Benchmark for β-VO(SO4) (Pnma)

Néel temperature. Calculations give 6.1 K with r2SCAN+U. In the lab it is 25 K (β).

Volume. Calculations give 12.37 Å³/atom with PBE+U, 11.45 Å³/atom with r2SCAN+rVV10 and 11.77 Å³/atom with r2SCAN+U. In the lab it is 11.72 Å³/atom (diffraction) and 11.70 Å³/atom (292 K, diffraction).